1. Ni3Sb (nickel antimonide) in P6_3/mmc, at a pressure of 15 GPa: PET-OMat-S (machine-learned potential) volume per atom 12 Å3/atom; vs measured: Ni3Sb (Pmmn) at ambient pressure: volume = 13.02 Å³/atom (diffraction)
2. C12H12N2Te2 in P-1, -1.5% uniaxial strain along [001]: HSE06+D3(BJ) theoretical Eg (direct) 2.150 eV, harmonic average of the effective mass of holes over crystal directions 1.268 m0
3. Cs2Se5 (cesium selenide) in C2/m: PET-OMAD-S (machine-learned potential) Hill shear modulus 7.46 GPa, VRH Young's modulus 18.56 GPa, Poisson's ratio νH in the Hill approximation 0.244, polycrystalline longitudinal sound velocity 2.152 km s⁻¹, isotropic aggregate VS 1.253 km s⁻¹, Debye temperature from elastic constants 129.1 K
4. Cs3TaO4 (cesium tantalum oxide) in I-42m: LDA harmonic average of the effective mass of holes over crystal directions 2.576 m0
5. Cu3Au-type Ni3Pt: SevenNet-l3i5 (machine-learned potential) polycrystalline longitudinal sound velocity 4.981 km s⁻¹, isotropic aggregate VS 2.458 km s⁻¹, Debye temperature from elastic constants 357.4 K
6. CuCo3Al2 in P4/mmm: PBEsol heat of formation -0.3 eV per atom
7. ScGeNO2 in Imma: r²SCAN+rVV10 theoretical energy band gap 1.5 eV
8. Hf2SnSe4Te2 in C2/m: r²SCAN+D3(BJ) density 6.904 g/cm^3, average nearest-neighbor distance ⟨dNN⟩ 2.712 angstrom, lattice parameter along the a axis 14.97 angstrom, unit-cell edge length b 3.829 angstrom, unit-cell parameter c 9.140 angstrom, conventional unit-cell parameter β 106.0 deg